Computed values

brownmillerite Ca2Cr2O5 by r2SCAN+U → maximum local magnetic moment 2.35 Bohr magnetons, spontaneous magnetization 0.00 T, FM stabilisation energy against the most favourable competing order -39 meV per magnetic atom
rhombohedral Cl1 Cr2 Cu1 Se3 in R-3m by r²SCAN → maximum local magnetic moment 2.93 Bohr magnetons, spontaneous magnetization 0.48 T, FM stabilisation energy against the most favourable competing order 13 meV per magnetic atom [lab value: Cl1 Cr2 Cu1 Se3 (spinel, Fd-3m): saturation moment per atom = 0.629 μB]
tetragonal K3 N1 in P4/mmm by r²SCAN → maximum local magnetic moment 0.99 Bohr magnetons, spontaneous magnetization 0.00 T, magnitude of the spin polarization at the Fermi level 0.0 %, FM stabilisation energy against the most favourable competing order -63 meV per magnetic atom
monoclinic Np2 Si4 Tc3 in P21/c by r²SCAN → maximum local magnetic moment 3.40 Bohr magnetons, spontaneous magnetization 0.53 T, magnitude of the spin polarization at the Fermi level 40 %, FM stabilisation energy against the most favourable competing order 5 meV per magnetic atom
CsLiMn2As2 in P4mm by HSE → maximum local magnetic moment 4.22 Bohr magnetons, spontaneous magnetization 0.00 T, FM stabilisation energy against the most favourable competing order -333 meV per magnetic atom
orthorhombic Al3 C2 Fe10 Zn3 in Pmm2 by GGA-PBE → maximum local magnetic moment 2.33 Bohr magnetons, spontaneous magnetization 0.79 T, magnitude of the spin polarization at the Fermi level 60 %, FM stabilisation energy against the most favourable competing order 21 meV per magnetic atom
monoclinic Cd2 Co1 O5 V1 in Cc by r²SCAN → maximum local magnetic moment 2.35 Bohr magnetons, spontaneous magnetization 0.00 T, FM stabilisation energy against the most favourable competing order -14 meV per magnetic atom
trigonal K1 Mn2 P2 in P-3m1 by r²SCAN → maximum local magnetic moment 3.61 Bohr magnetons, spontaneous magnetization 0.00 T, magnitude of the spin polarization at the Fermi level 0.0 %, FM stabilisation energy against the most favourable competing order -246 meV per magnetic atom
hexagonal Na1 Ni2 O6 Sr1 in P-6m2 by r²SCAN (remark: the magnetic order is undecided) → maximum local magnetic moment 0.21 Bohr magnetons, spontaneous magnetization 0.10 T, magnitude of the spin polarization at the Fermi level 100 %, FM stabilisation energy against the most favourable competing order 0.0 meV per magnetic atom
monoclinic Na1 Ni1 O2 in C2/c by HSE → maximum local magnetic moment 0.88 Bohr magnetons, spontaneous magnetization 0.30 T, FM stabilisation energy against the most favourable competing order 0.0 meV per magnetic atom [lab value: Na1 Ni1 O2 (monoclinic Jahn-Teller distorted layered structure, C2/m): ordered moment = 1 μB (powder, for Ni, neutron diffraction)]
EuRhC2 in Amm2 by r²SCAN (remark: the magnetic order is undecided) → maximum local magnetic moment 6.56 Bohr magnetons, spontaneous magnetization 0.00 T, magnitude of the spin polarization at the Fermi level 0.0 %, FM stabilisation energy against the most favourable competing order -3 meV per magnetic atom
Sc5As3P in Cmcm by r²SCAN → maximum local magnetic moment 0.17 Bohr magnetons, spontaneous magnetization 0.00 T, magnitude of the spin polarization at the Fermi level 0.0 %, FM stabilisation energy against the most favourable competing order -7 meV per magnetic atom
tetragonal Cl6 Cs2 Ir1 in I4/mmm by r2SCAN+rVV10 → maximum local magnetic moment 0.55 Bohr magnetons, spontaneous magnetization 0.00 T
trigonal Bi2 Fe2 Mo2 O13 in P312 by r²SCAN (remark: the magnetic order is undecided) → maximum local magnetic moment 3.79 Bohr magnetons, spontaneous magnetization 0.08 T, FM stabilisation energy against the most favourable competing order -54.3 meV per magnetic atom
trigonal Mn2 O6 Te1 in P-31m by GGA-PBE → maximum local magnetic moment 2.30 Bohr magnetons, spontaneous magnetization 0.00 T, FM stabilisation energy against the most favourable competing order -44.8 meV per magnetic atom
La2TiVO6 in R-3 by HSE → maximum local magnetic moment 2.06 Bohr magnetons, spontaneous magnetization 0.00 T, FM stabilisation energy against the most favourable competing order -17 meV per magnetic atom